DFT results

PET-MAD-S 1.6 (machine-learned potential) run on tetragonal InS in I4/mcm, #140 finished: volume = 25.6 Å³ per atom [experiment: InS (Pnnm): volume = 23.29 Å³/atom (diffraction)]